Benchmark for C5H8Cl3MnNO (P21/c)

### Volume
| source | value | notes |
|---|---|---|
| r²SCAN+rVV10 | 12.06 Å³/atom | calculated |
| expt. | 12.60 Å³/atom | 153 K, diffraction |